Computed values

As measured, Au (face-centered cubic, Fm-3m) at ambient pressure has a = 4.07 Å (293 K, printed as angstrom, possibly old kX scale). As measured, Au (fc cubic, Fm-3m) at ambient pressure has a density of 19.3 g/cm³ (293 K). Au (space group Fm-3m) (at 12 GPa) was studied in DFT-PBEsol, where its a-axis lattice constant equals 4.004 Å, its density equals 20.38 g/cc, its nearest-neighbor distance averaged over all atoms equals 2.831 Å, its shortest Au–neighbor distance in the first coordination shell equals 2.831 Å, its d_max from Au to its first coordination shell equals 2.831 Å and its volume change equals -5.601 %. Measurements on NaO4I (I41/a) find a = 5.32, c = 11.93 Å (scheelite type). Within DFT (r2SCAN), scheelite-type NaO4I (remark: doubtful) is found to have an a-axis lattice constant of 5.302 Å, a lattice constant c of 11.76 Å and a nearest-neighbor distance averaged over all atoms of 1.899 Å. When unstrained YC2 (CaC2 type, I4/mmm) is measured, the density is 4.528 g/cm³. When unstrained YC2 (tetragonal, I4/mmm) is measured, a = 3.663, c = 6.171 Å. CaC2-type yttrium dicarbide (uniaxially strained by -3% along [001]) was studied in DFT-PBEsol, where its a-axis lattice constant equals 3.633 Å, its lattice constant c equals 5.964 Å, its density equals 4.765 g/cc, its nearest-neighbor distance averaged over all atoms equals 1.639 Å, its shortest C–neighbor distance in the first coordination shell equals 1.290 Å and its d_max from C to its first coordination shell equals 1.290 Å. Within DFT-PBEsol, ordered Ga0.5Al0.5P (space group P3m1, no. 156) is found to have an a-axis lattice constant of 3.844 Å, a lattice constant c of 6.329 Å, a density of 3.253 g/cc and a nearest-neighbor distance averaged over all atoms of 2.358 Å. As measured, LuPO4 (I41/amd) has a = 6.792, c = 5.955 Å (zircon) and a density of 6.53 g/cm³. Within DFT-PBEsol, zircon-type lutetium phosphate is found to have an a-axis lattice constant of 6.795 Å, a lattice constant c of 5.952 Å, a density of 6.524 g/cc, a nearest-neighbor distance averaged over all atoms of 1.665 Å and an average nearest-neighbor distance around Lu (CN = 8) of 2.295 Å. ordered Sn0.25Si0.75 (space group P3m1, no. 156) (+1% equibiaxial strain in (0001)) was studied in DFT (r2SCAN), where its a-axis lattice constant equals 4.066 Å, its lattice constant c equals 6.667 Å, its density equals 3.531 g/cc, its nearest-neighbor distance averaged over all atoms equals 2.432 Å, its shortest Si–neighbor distance in the first coordination shell equals 2.366 Å and its d_max from Si to its first coordination shell equals 2.610 Å. Experimentally, Ti (P63/mmc) has a = 2.95, c = 4.68 Å (hcp (α), 293 K, X-ray diffraction) and a density of 4.51 g/cm³ (α, hcp, 293 K). Within DFT-PBEsol, hcp titanium is found to have an a-axis lattice constant of 2.902 Å, a lattice constant c of 4.586 Å, a density of 4.752 g/cc, a nearest-neighbor distance averaged over all atoms of 2.840 Å and an average nearest-neighbor distance around Ti (CN = 12) of 2.871 Å. Measurements on SiC (P63mc) find a = 3.08, c = 5.05 Å (2H (wurtzite)) and a density of 3.18 g/cm³ (α (2H), single crystal, whiskers). 2H-SiC (space group P63mc) was studied in DFT-PBEsol, where its a-axis lattice constant equals 3.075 Å, its lattice constant c equals 5.047 Å, its density equals 3.221 g/cc, its nearest-neighbor distance averaged over all atoms equals 1.883 Å, its shortest Si–neighbor distance in the first coordination shell equals 1.883 Å and its d_max from Si to its first coordination shell equals 1.897 Å. Ti4CN3 (space group Pm-3m) was studied in DFT-PBEsol, where its a-axis lattice constant equals 4.225 Å, its density equals 5.406 g/cc and its nearest-neighbor distance averaged over all atoms equals 2.112 Å. ordered Si0.5Ge0.5 (space group P-3m1, no. 164) (+3% equibiaxial strain in (0001)) was studied in DFT (r2SCAN), where its a-axis lattice constant equals 4.024 Å, its lattice constant c equals 6.411 Å, its density equals 3.720 g/cc, its nearest-neighbor distance averaged over all atoms equals 2.422 Å, its shortest Si–neighbor distance in the first coordination shell equals 2.422 Å and its d_max from Si to its first coordination shell equals 2.434 Å. Experimentally, unstrained NiSi3P4 (I-42m) has a = 5.16, c = 10.35 Å. Within DFT-PBEsol, NiSi3P4 (space group I-42m) (-4.5% biaxial strain in the (001) plane) is found to have an a-axis lattice constant of 4.930 Å, a lattice constant c of 10.81 Å, a density of 3.373 g/cc, a nearest-neighbor distance averaged over all atoms of 2.162 Å, a shortest Si–neighbor distance in the first coordination shell of 2.226 Å and a d_max from Si to its first coordination shell of 2.242 Å. Within DFT (r2SCAN), TiSiC2 (space group P3m1, no. 156) (uniaxially strained by +2.25% along [11-20]) is found to have an a-axis lattice constant of 3.245 Å, a lattice constant c of 5.090 Å, a density of 3.530 g/cc, a nearest-neighbor distance averaged over all atoms of 1.914 Å, a shortest Ti–neighbor distance in the first coordination shell of 1.972 Å and a d_max from Ti to its first coordination shell of 2.117 Å. Within DFT-PBEsol, SrCd2As2 (space group C2/m, no. 12) is found to have an a-axis lattice constant of 7.689 Å, a unit-cell parameter b of 4.447 Å, a lattice constant c of 7.338 Å, a density of 6.120 g/cc, a nearest-neighbor distance averaged over all atoms of 2.797 Å and an average nearest-neighbor distance around Sr (CN = 6) of 3.145 Å. When NbC (Fm-3m) is measured, a = 4.477 Å (rock salt) and the density is 7.82 g/cm³ (cubic, theoretical (fully dense)). Within DFT-PBEsol, rock-salt NbC (space group Fm-3m) is found to have an a-axis lattice constant of 4.448 Å, a density of 7.918 g/cc, a nearest-neighbor distance averaged over all atoms of 2.224 Å, a shortest C–neighbor distance in the first coordination shell of 2.224 Å and a d_max from C to its first coordination shell of 2.224 Å. In experiments on Ta2Si (I4/mcm), a = 6.157 Å (tetragonal) and the density is 13.54 g/cm³ (tetragonal, X-ray density). Within DFT-PBEsol, ditantalum silicide (space group I4/mcm, no. 140) is found to have an a-axis lattice constant of 6.137 Å, a lattice constant c of 5.039 Å, a density of 13.65 g/cc, a nearest-neighbor distance averaged over all atoms of 2.586 Å, a shortest Ta–neighbor distance in the first coordination shell of 2.620 Å and a d_max from Ta to its first coordination shell of 3.249 Å. Measurements on BeSe (sphalerite, F-43m) at ambient pressure find a density of 4.315 g/cm³. Measurements on BeSe (zincblende, F-43m) at ambient pressure find a = 5.11 Å. Within DFT-PBEsol, zinc-blende beryllium selenide (under 4 GPa) is found to have an a-axis lattice constant of 5.052 Å, a density of 4.534 g/cc, a nearest-neighbor distance averaged over all atoms of 2.187 Å, a shortest Se–neighbor distance in the first coordination shell of 2.187 Å, a d_max from Se to its first coordination shell of 2.187 Å and a volume change of -4.467 %. In the lab, CdBr2 (R-3m) shows a = 3.95 Å and a density of 5.19 g/cm³ (298 K). CdCl2-type cadmium bromide (space group R-3m, no. 166) was studied in PBE+D3(BJ), where its a-axis lattice constant equals 4.001 Å, its lattice constant c equals 18.86 Å, its density equals 5.187 g/cc, its nearest-neighbor distance averaged over all atoms equals 2.798 Å, its shortest Br–neighbor distance in the first coordination shell equals 2.798 Å and its d_max from Br to its first coordination shell equals 2.798 Å. When NaCl (fcc, Fm-3m) at ambient pressure is measured, a = 5.628 Å. When NaCl (halite, Fm-3m) at ambient pressure is measured, the density is 2.17 g/cm³ (from specific gravity). sodium chloride (under 6 GPa) was studied in DFT-PBEsol, where its a-axis lattice constant equals 5.310 Å, its density equals 2.592 g/cc, its nearest-neighbor distance averaged over all atoms equals 2.655 Å, its shortest Cl–neighbor distance in the first coordination shell equals 2.655 Å, its d_max from Cl to its first coordination shell equals 2.655 Å and its volume change equals -14.49 %. Measurements on ZnO (Fm-3m) find a = 4.28 Å (rock-salt (NaCl), metastable, retained after pressure release, energy-dispersive X-ray diffraction) and a density of 6.91 g/cm³ (rock salt). rock-salt zinc oxide was studied in DFT-PBEsol, where its a-axis lattice constant equals 4.274 Å, its density equals 6.923 g/cc and its nearest-neighbor distance averaged over all atoms equals 2.137 Å. Experimentally, K4ZnAs2 (R-3m) at ambient pressure has a = 5.753, c = 26.866 Å (293 K, diffraction). K4ZnAs2 (space group R-3m) (at 1 GPa) was studied in DFT (r2SCAN), where its a-axis lattice constant equals 5.625 Å, its lattice constant c equals 26.47 Å, its density equals 2.552 g/cc, its nearest-neighbor distance averaged over all atoms equals 2.871 Å, its shortest K–neighbor distance in the first coordination shell equals 3.249 Å and its d_max from K to its first coordination shell equals 3.933 Å. Measurements on MgH2O2 (brucite, P-3m1) at ambient pressure find a density of 2.39 g/cm³. Measurements on MgH2O2 (P-3m1) at ambient pressure find a = 3.15, c = 4.77 Å (diffraction). brucite MgH2O2 (space group P-3m1, no. 164) (under 3 GPa) was studied in r²SCAN+D3(BJ), where its a-axis lattice constant equals 3.088 Å, its lattice constant c equals 4.466 Å, its density equals 2.626 g/cc, its nearest-neighbor distance averaged over all atoms equals 1.183 Å, its shortest Mg–neighbor distance in the first coordination shell equals 2.062 Å and its d_max from Mg to its first coordination shell equals 2.062 Å. Measurements on ZnS (F-43m) find a = 5.41 Å (quoted from Landolt-Börnstein) and a density of 4.09 g/cm³ (sphalerite). cubic zinc sulfide was studied in DFT-PBEsol, where its a-axis lattice constant equals 5.361 Å, its density equals 4.201 g/cc, its nearest-neighbor distance averaged over all atoms equals 2.321 Å and its average nearest-neighbor distance around S (CN = 4) equals 2.321 Å. Within DFT-PBEsol, ordered Hf0.5Ti1.5N (space group Amm2, no. 38) is found to have an a-axis lattice constant of 3.064 Å, a unit-cell parameter b of 6.946 Å, a lattice constant c of 7.218 Å, a density of 7.568 g/cc and a nearest-neighbor distance averaged over all atoms of 2.089 Å. Within DFT-PBEsol, ordered Mg0.5Hg0.5S (space group P-4m2, no. 115) (-2% equibiaxial strain in (001)) is found to have an a-axis lattice constant of 4.030 Å, a lattice constant c of 5.827 Å, a density of 5.072 g/cc, a nearest-neighbor distance averaged over all atoms of 2.463 Å, a shortest S–neighbor distance in the first coordination shell of 2.438 Å and a d_max from S to its first coordination shell of 2.536 Å.